{"compound": "Pd2NiSi4", "space_group": "C2/m", "method": "MACE-MPA-0 (machine-learned potential)", "remark": "without LO-TO splitting", "top zone-centre optical mode [cm⁻¹]": 337}
{"compound": "TiCu5", "space_group": "F-43m", "method": "PET-OMAD-S (machine-learned potential)", "remark": "without LO-TO splitting", "top zone-centre optical mode [cm⁻¹]": 407}
{"compound": "Mg2NiGaO6", "space_group": "R3", "method": "SevenNet-l3i5 (machine-learned potential)", "remark": "without LO-TO splitting", "top zone-centre optical mode [cm⁻¹]": 605}
{"compound": "HfMoSn2S8", "space_group": "C2/m", "method": "PET-OMAD-S (machine-learned potential)", "remark": "without LO-TO splitting", "top zone-centre optical mode [cm⁻¹]": 333}
{"compound": "Y3AgCd2", "space_group": "P-3m1", "method": "MACE-MPA-0 (machine-learned potential)", "remark": "without LO-TO splitting", "top zone-centre optical mode [cm⁻¹]": 129}
{"compound": "Cu2Pd5", "space_group": "C2/m", "method": "EAM (force field)", "remark": "without LO-TO splitting", "top zone-centre optical mode [cm⁻¹]": 211}
{"compound": "CeCuHf2N4", "space_group": "Cmcm", "method": "PET-OMat-S (machine-learned potential)", "remark": "without LO-TO splitting", "top zone-centre optical mode [cm⁻¹]": 723}
{"compound": "beta-indium monoselenide", "system": "-1% uniaxial deformation along [0001]", "method": "DFT-LDA", "remark": "without LO-TO splitting", "top zone-centre optical mode [cm⁻¹]": 236, "experiment": "unstrained InSe (P63/mmc): highest zone-centre phonon 226.7 cm⁻¹ (single crystal, Raman)"}
{"compound": "ordered PbSn2Se2.5Te0.5", "space_group": "P3m1", "method": "PET-OMAD-S (machine-learned potential)", "remark": "without LO-TO splitting", "top zone-centre optical mode [cm⁻¹]": 152}
{"compound": "HSbS2", "space_group": "C2/m", "method": "rev-vdW-DF2", "remark": "without LO-TO splitting", "top zone-centre optical mode [cm⁻¹]": 2483}
{"compound": "Li2Se2SbPS2", "space_group": "Pm", "method": "PET-MAD-S 1.6 (machine-learned potential)", "remark": "without LO-TO splitting", "top zone-centre optical mode [cm⁻¹]": 548}
{"compound": "ordered MoZr0.5Ti0.5Si2", "space_group": "Pm", "method": "PET-OMAD-S (machine-learned potential)", "remark": "without LO-TO splitting", "top zone-centre optical mode [cm⁻¹]": 446}
{"compound": "MgIn2SnN4", "space_group": "I-42m", "method": "GGA-PBEsol", "remark": "without LO-TO splitting", "top zone-centre optical mode [cm⁻¹]": 609}
{"compound": "PtGe4S2Te3", "space_group": "Cm", "method": "SevenNet-l3i5 (machine-learned potential)", "remark": "without LO-TO splitting", "top zone-centre optical mode [cm⁻¹]": 308}
{"compound": "AgLi2InF6", "space_group": "R3", "method": "SevenNet-0 (machine-learned potential)", "remark": "without LO-TO splitting", "top zone-centre optical mode [cm⁻¹]": 437}
{"compound": "Zr4HfWN6", "space_group": "C2/m", "method": "PET-OMat-S (machine-learned potential)", "remark": "without LO-TO splitting", "top zone-centre optical mode [cm⁻¹]": 706}
{"compound": "Y2Fe2In", "space_group": "Cmmm", "method": "HSE", "remark": "without LO-TO splitting", "top zone-centre optical mode [cm⁻¹]": 362}
{"compound": "Sr7Bi3O2", "space_group": "I4/mmm", "method": "r²SCAN", "remark": "without LO-TO splitting", "top zone-centre optical mode [cm⁻¹]": 285}
{"compound": "Au4Mn2Li3", "space_group": "C2/m", "method": "PET-OMat-S (machine-learned potential)", "remark": "without LO-TO splitting", "top zone-centre optical mode [cm⁻¹]": 370}
{"compound": "Ti5Co2", "space_group": "C2/c", "method": "PET-OMat-S (machine-learned potential)", "remark": "without LO-TO splitting", "top zone-centre optical mode [cm⁻¹]": 321}
{"compound": "Pt7Co4", "space_group": "P-1", "method": "PET-OMat-S (machine-learned potential)", "remark": "without LO-TO splitting", "top zone-centre optical mode [cm⁻¹]": 200}
{"compound": "PbFI", "system": "two-dimensional (2D) nanosheet", "method": "GGA-PBEsol", "remark": "without LO-TO splitting", "top zone-centre optical mode [cm⁻¹]": 330}
{"compound": "Pt6Al8Si", "space_group": "R-3", "method": "PET-MAD-S 1.6 (machine-learned potential)", "remark": "without LO-TO splitting", "top zone-centre optical mode [cm⁻¹]": 373}
{"compound": "Ca2Zr2N5", "space_group": "P4/mmm", "method": "GGA-PBEsol", "remark": "without LO-TO splitting", "top zone-centre optical mode [cm⁻¹]": 757}